Computed values

When SrCa3Sn4O12 (Pm) is calculated with r²SCAN+rVV10, the density is 5.81 g/cm³, the energy above competing phases is 8 meV/atom and the cohesive energy is 5.40 eV/atom. We ran DFT (r2SCAN) on TiAlGe (Cmcm) and found that its density is 5.20 g/cm³, its energy above competing phases is 46 meV/atom, its cohesive energy is 4.50 eV/atom and its states at Fermi level is 0.39 per eV per atom. When SrCrF4 (I4/mcm) is calculated with r²SCAN+U (remark: the magnetic order is undecided), the magnetic moment is 0.67 μB per atom. We ran DFT (r2SCAN) on Y2Pd2Ge3 (Cmcm) and found that its magnetic moment is 0.00 μB per atom. When Sm2C2Te (C2/c) is calculated with DFT (r2SCAN), the formation energy is -0.93 eV per atom. We ran DFT (r2SCAN) on cubic BaSnO3 (Pm-3m) and found that its depth of the self-trapped hole's level is 0.96 eV and its hole self-trapping energy is 0.223 eV. We ran r²SCAN+rVV10 on MoAs2O6 (Aea2) and found that its magnetic moment is 0.00 μB per atom. When Fe(N2H5)2(SO4)2 (iron(II) hydrazinium sulfate) (P-1) is calculated with r²SCAN+rVV10, the bulk modulus is 45 GPa. When a N_i center in Tl2HfO3 (P21/m) is calculated with the study of a defect in HSE06 (with r²SCAN+rVV10's lattice and size correction), the defect's donor level by HSE06, below the conduction-band bottom is 0.64 eV, the defect's acceptor level by HSE06, above the valence-band top is 1.60 eV and the defect's deepest level by HSE06, from the nearer band edge is 0.98 eV. When Ra4HfO6 (R-3c) is calculated with DFT (r2SCAN), the volume is 19.8 Å³ per atom. We ran DFT (r2SCAN) on NdDyC4 (C2/m) and found that its density is 6.63 g/cm³, its energy above competing phases is 30 meV/atom and its states at Fermi level is 0.26 per eV per atom. We ran hybrid DFT (HSE06) on CdO (Pm-3m) and found that its volume is 12.0 Å³ per atom. In experiments on CdO (Fm-3m), the volume is 12.95 Å³/atom (diffraction). We ran band alignment in G0W0 (on r²SCAN's bands) on the (010) GaAsSe3 surface (Cmc21) and found that its ionisation energy by G0W0 is 6.08 eV and its electron affinity by G0W0 at the most stable face is 4.48 eV. We ran DFT (r2SCAN) on Mn2VGe (F-43m) and found that its shear modulus is 32 GPa and its Young's modulus is 88 GPa. We ran hybrid DFT (HSE06) on Ta4Nb8O28BrF3 (Cmmm) and found that its volume is 12.2 Å³ per atom. When a P_i center in SnTaO3 (C2) is calculated with a hydrogen-like model (on r²SCAN's band mass) (remark: a hydrogen-like estimate), the defect's donor level, below the conduction-band bottom is 0.00 eV and the defect's deepest level, from the nearer band edge is 0.01 eV.